DFT results

Within r²SCAN, ZrCu2Zn3 (P6/mmm) is found to have an unscreened Drude plasma energy of 4.56 eV, a minimum unscreened plasma energy over polarizations of 4.03 eV, an energy of the lowest-lying plasmon of 13.15 eV, a localized surface plasmon resonance quality factor −ε_1/ε_2 at 633 nm of 0.47, a fraction of incident sunlight absorbed by an opaque specimen of 39 % and a T_vis of a 10 nm film of 34 %. MgAg2In2 (P-3m1) was studied in r²SCAN, where its unscreened Drude plasma energy equals 5.74 eV, its minimum unscreened plasma energy over polarizations equals 5.44 eV, its energy of the lowest-lying plasmon equals 10.19 eV, its localized surface plasmon resonance quality factor −ε_1/ε_2 at 633 nm equals 0.02, its fraction of incident sunlight absorbed by an opaque specimen equals 35 % and its T_vis of a 10 nm film equals 10 %. Within r²SCAN, Y2IrGe2 (C2/m, #12) is found to have an unscreened Drude plasma energy of 2.91 eV, a minimum unscreened plasma energy over polarizations of 2.40 eV, an energy of the lowest-lying plasmon of 16.26 eV, a fraction of incident sunlight absorbed by an opaque specimen of 52 %, a T_vis of a 10 nm film of 29 % and a hyperbolic bandwidth of 0.00 eV. Experiment gives CaNi2As2 (I4/mmm) a plasma energy of 4.34 eV (single crystal, in the basal plane, 300 K, ab-plane reflectance). CaNi2As2 (P4/nmm, #129) was studied in r²SCAN, where its unscreened Drude plasma energy equals 4.02 eV, its minimum unscreened plasma energy over polarizations equals 3.22 eV, its energy of the lowest-lying plasmon equals 16.49 eV, its localized surface plasmon resonance quality factor −ε_1/ε_2 at 633 nm equals 0.58, its fraction of incident sunlight absorbed by an opaque specimen equals 42 % and its T_vis of a 10 nm film equals 47 %. ZrTi3N (Pm-3m, #221) was studied in r²SCAN, where its unscreened Drude plasma energy equals 4.08 eV, its energy of the lowest-lying plasmon equals 12.95 eV, its fraction of incident sunlight absorbed by an opaque specimen equals 41 %, its T_vis of a 10 nm film equals 20 % and its mean imaginary dielectric constant ε₂ due to interband transitions at wavelengths of 800 to 2500 nm equals 36. YHfCu6 (Pmm2, #25) was studied in r²SCAN, where its unscreened Drude plasma energy equals 4.10 eV, its minimum unscreened plasma energy over polarizations equals 3.41 eV, its energy of the lowest-lying plasmon equals 13.64 eV, its localized surface plasmon resonance quality factor −ε_1/ε_2 at 633 nm equals 0.25, its fraction of incident sunlight absorbed by an opaque specimen equals 38 % and its T_vis of a 10 nm film equals 31 %. Within r²SCAN, Ti2RuIr (Fm-3m, #225) is found to have an unscreened Drude plasma energy of 4.47 eV, an energy of the lowest-lying plasmon of 11.58 eV, a fraction of incident sunlight absorbed by an opaque specimen of 44 %, a T_vis of a 10 nm film of 16 % and a mean imaginary dielectric constant ε₂ due to interband transitions at wavelengths of 800 to 2500 nm of 24. SrZn2Ga2 (I4/mmm) was studied in r²SCAN, where its unscreened Drude plasma energy equals 6.06 eV, its minimum unscreened plasma energy over polarizations equals 5.72 eV, its energy of the lowest-lying plasmon equals 12.31 eV, its fraction of incident sunlight absorbed by an opaque specimen equals 39 %, its T_vis of a 10 nm film equals 24 % and its hyperbolic bandwidth equals 0.00 eV. ordered Mg1.5Zn3.5Au (R-3m, #166) was studied in r²SCAN, where its unscreened Drude plasma energy equals 5.08 eV, its minimum unscreened plasma energy over polarizations equals 4.78 eV, its energy of the lowest-lying plasmon equals 11.02 eV, its localized surface plasmon resonance quality factor −ε_1/ε_2 at 633 nm equals 0.78, its fraction of incident sunlight absorbed by an opaque specimen equals 23 % and its T_vis of a 10 nm film equals 14 %. In2Sn7 (P-31m, #162) was studied in r²SCAN, where its unscreened Drude plasma energy equals 9.30 eV, its minimum unscreened plasma energy over polarizations equals 8.69 eV, its energy of the lowest-lying plasmon equals 12.75 eV, its localized surface plasmon resonance quality factor −ε_1/ε_2 at 633 nm equals 1.5, its fraction of incident sunlight absorbed by an opaque specimen equals 12 % and its T_vis of a 10 nm film equals 11 %. MnAuSn2 (P-3m1, #164) was studied in r²SCAN, where its unscreened Drude plasma energy equals 5.10 eV, its minimum unscreened plasma energy over polarizations equals 4.20 eV, its energy of the lowest-lying plasmon equals 13.63 eV, its localized surface plasmon resonance quality factor −ε_1/ε_2 at 633 nm equals 0.61, its fraction of incident sunlight absorbed by an opaque specimen equals 30 % and its T_vis of a 10 nm film equals 17 %. Within r²SCAN, Nb4MoSi3 (I4/mcm, #140) is found to have an unscreened Drude plasma energy of 3.10 eV, a minimum unscreened plasma energy over polarizations of 2.72 eV, an energy of the lowest-lying plasmon of 20.67 eV, a fraction of incident sunlight absorbed by an opaque specimen of 41 %, a T_vis of a 10 nm film of 19 % and a hyperbolic bandwidth of 0.00 eV. Mn2Co4GaSi (R-3m, #166) was studied in r²SCAN, where its unscreened Drude plasma energy equals 3.47 eV, its minimum unscreened plasma energy over polarizations equals 3.42 eV, its fraction of incident sunlight absorbed by an opaque specimen equals 50 %, its T_vis of a 10 nm film equals 26 % and its mean imaginary dielectric constant ε₂ due to interband transitions at wavelengths of 800 to 2500 nm equals 21. Within r²SCAN, YRu2B2 (I4/mmm, #139) is found to have an unscreened Drude plasma energy of 4.13 eV, a minimum unscreened plasma energy over polarizations of 2.95 eV, an energy of the lowest-lying plasmon of 14.56 eV, a fraction of incident sunlight absorbed by an opaque specimen of 56 %, a T_vis of a 10 nm film of 36 % and a hyperbolic bandwidth of 0.26 eV. Within r²SCAN, SrNi4Ge6 (I-42m, #121) is found to have an unscreened Drude plasma energy of 3.58 eV, a minimum unscreened plasma energy over polarizations of 3.35 eV, an energy of the lowest-lying plasmon of 16.32 eV, a fraction of incident sunlight absorbed by an opaque specimen of 41 %, a T_vis of a 10 nm film of 18 % and a hyperbolic bandwidth of 0.00 eV. Ta3Zn3C (Fd-3m, #227) was studied in r²SCAN, where its unscreened Drude plasma energy equals 1.81 eV, its energy of the lowest-lying plasmon equals 18.16 eV, its fraction of incident sunlight absorbed by an opaque specimen equals 46 %, its T_vis of a 10 nm film equals 24 % and its mean imaginary dielectric constant ε₂ due to interband transitions at wavelengths of 800 to 2500 nm equals 39.